PBEsol+SOC gives CoSb₂O₆ (cobalt antimonate) (space group P3̄1m, no. 162) (remark: not the ground state) a max. atomic spin moment m_s of 2.623 μB and a largest magnitude of the atomic orbital moment μ_L of 0.167 μB. In experiments on CoSb2O6 (P42/mnm), the ordered moment is 3.3 μB (powder, for Co, neutron diffraction).
r2SCAN predicts that SrVP2O8 (space group C2/m) has a max. atomic spin moment m_s of 0.861 μB.
HISS gives the (010) surface of MnIn₂TeO₈ (space group Cmmm, no. 65) (10.4 Å thick) a max. atomic spin moment m_s of 2.936 μB.
PBEsol predicts that the (112̄0) surface of Al₄RhIr₂Ti (space group R3̄m, no. 166) (8.5 Å thick) (remark: not the ground state; doubtful) has a max. atomic spin moment m_s of 0.000 μB.